First-principles data

According to HSE06 on r²SCAN geometries, an O atom (bonded to 1 In and 2 Ga at 1.86 to 2.10 Å) in amorphous In-Ga oxide (In:Ga = 1:2) (defect-free, quenched sample 1) (remark: such values missed their lab check; a learned potential made the glass) has an electric quadrupole coupling constant C_Q of the O-17 nucleus of 6.46 MHz.

At the HSE06-D3(BJ)//r²SCAN+rVV10 level, the reaction [C6H6N]* + HfCl4 → Cl* + [C6H6N]HfCl3 at a full inhibitor layer of aniline (bound by aniline + OH* → C6H6N* + H2O; 2.7 per nm²), less one molecule per cell, on amorphous TiO2 with 4.1 OH per nm² (1.46 nm² cell) (remark: not checked against measurements; one patch of a glass that a learned potential made) shows an energy of the separated products relative to the separated reactants of 0.48 eV.

As measured, Sc2RuIn (P4/mmm) has a = 3.303, c = 7.052 Å (293 K, diffraction). At the PBEsol level, Sc2RuIn [P4/mmm] shows a lattice parameter a of 3.259 Å and a c lattice constant of 7.0867 Å.

At the r²SCAN-D4//ωB97X-D3(BJ) level, the gas-phase dissociative ionization e⁻ + Ru(CO)(PH3) → Ru(CO)⁺ + PH3 + 2 e⁻ (remark: not checked against measurements; a ground state's spin is unsure) shows a 0 K thermochemical limit for the reaction of 9.16 eV.

At the r²SCAN+rVV10 level, tetrakis(dimethylamido)titanium adsorbed on pristine Co(0001) (supercell area of 0.84 nm²) (remark: crowded by its periodic images) shows an adsorption energy for molecular (undissociated) adsorption, negative if favorable of -2.25 eV.

According to r²SCAN+rVV10, defective WZ Al0.67Sc0.33N ([V_cation] = 2.08% of cation sites, [V_N] = 2.08% of N sites, mutually compensating) (σ = 0, single SQS configuration, Al31Sc16N47) (remark: this method missed its lab check) has an electromechanical coupling coefficient k_t² of 23.4 %.

According to r²SCAN, Al_i diffusion in cobalt disilicide [Fm-3m] (remark: not checked against measurements) has a migration barrier in all three dimensions of 2.99 eV and a dissolution energy of Al at the rate-limiting saddle point (reference: bulk aluminum) of 3.94 eV.

According to r²SCAN-D4/SMD//B3LYP-D4, HF-mediated Si–N bond cleavage in the SiF3-NHSiH3 cluster model of SiN_x in water (3 additional explicit H₂O, etchant at 1 mol L⁻¹, associative reaction path) (remark: this method missed its lab check) has a ΔG(separated reactants → adduct IM3) at 25 °C of -51.4 kJ/mol, a Gibbs free energy of TS4 (Si–N cleavage and H transfer) relative to the separated reactants at 25 °C of -10.7 kJ/mol and a G(product complex) − G(separated reactants) at 25 °C of -65.3 kJ/mol.

At the r²SCAN+rVV10 level, Ga(iPr)3 adsorbed on hydroxylated α-Al2O3(0001), with 15.3 bridging OH per nm² (adsorbed as the whole molecule, 0.73 per square nanometre) shows an adsorption-induced deformation energy of the surface of 0.17 eV, an adsorbate preparation energy of 0.54 eV, a ΔE_int of the deformed adsorbate and slab of -1.84 eV and a nonlocal dispersion contribution to the adsorption energy of -0.70 eV.

At the rev-vdW-DF2//r²SCAN+rVV10 level, AlEt3 adsorbed on Si0.5Ge0.5(100), with OH on each dimer's Si and H on its Ge, on alternate sides of the row (adsorbed as the whole molecule, 0.82 per square nanometre) (remark: not checked against measurements; one random arrangement of the alloy; counts from the monomer, though the vapour can be largely dimers; at best metastable, as a reacted form is lower in r2SCAN+rVV10) shows an adsorption energy (negative if bound) of -1.34 eV.

According to r²SCAN+rVV10, the reaction C2H3O2* + H2 → AcOH + H* at a full inhibitor layer of acetic acid (bound by AcOH + OH* → C2H3O2* + H2O; 3.9 per nm²) on amorphous Ta2O5 surface with an OH density of 4.7 nm⁻² (supercell area of 1.27 nm²) (remark: one patch of a glass that a learned potential made; the reference surface relaxed to a lower form; the slab has a lower form) has a bond distance of the new H-Ta bond in the final state of 1.77 Å.

According to PBEsol, Ni migration by the interstitial mechanism in MgO [Fm-3m] (path: the lowest for long-range travel, charge 0) (remark: not checked against measurements) has a barrier height for migration of 0.51 eV, a ΔVm (> 0 if the migration barrier rises under compression) of -0.8 Å3, a minimum ∂Em/∂ε_biax over orientations, (001) plane, tensile strain positive of -28 meV/%, a maximum ∂Em/∂ε_biax over orientations, (001) plane, tensile strain positive of 89 meV/%, a min. dE_m/dε over orientations (uniaxial stress ∥ [110], tensile ε > 0) of -35 meV/% and a max. dE_m/dε over orientations (uniaxial stress ∥ [110], tensile ε > 0) of 67 meV/%.

According to r²SCAN+rVV10, a single Mo adatom on W(110) with Al in a quarter of its top layer (remark: this method missed its lab check on metal adatoms; the added element's arrangement is assumed) has an Eb of the adatom relative to the free atom (negative = bound) of -4.892 eV.

According to r²SCAN+rVV10, polar orthorhombic (Pca21) Hf0.5Zr0.5O2 with Y on 6.25% of the cation sites and compensating vacancies on 1.56% of the O sites ((111) film at 0% biaxial strain, one quasi-random Hf15Zr15Y2O63 cell, single domain, axis 1 the long one and 3 along the polarization as counted from fluorite) (remark: not checked against measurements) has a piezoelectric stress coefficient e33 of -1.35 C/m², a piezoelectric stress coefficient e31 of -1.26 C/m², a piezoelectric stress coefficient e32 of -1.54 C/m², a piezoelectric stress coefficient e15 of -0.17 C/m² and a piezoelectric stress coefficient e24 of 0.66 C/m².

According to optB88-vdW//rev-vdW-DF2, the decomposition of COOH* into CO2* and H* over the Mo/Si-terminated (110) facet of MoSi2 in its tetragonal phase (remark: the same calculation in rev-vdW-DF2 missed its lab check) has a forward barrier Ea,fwd, referenced to the adsorbed reactant of 0.92 eV.

According to harmonic transition-state theory on RPBE//rev-vdW-DF2, the surface reaction cyclo[CCHCHCHCH]* → cyclo[CCCHCHCH]* + H* over the Al-terminated (110) plane of Al3Ti has a 200 °C forward rate constant, log10(k/s⁻¹) of 1.4, a 300 °C forward rate constant, log10(k/s⁻¹) of 3.4, a 400 °C forward rate constant, log10(k/s⁻¹) of 4.8 and a log10(k_rev/s⁻¹) at 300 °C, per site at unit coverages of 4.4.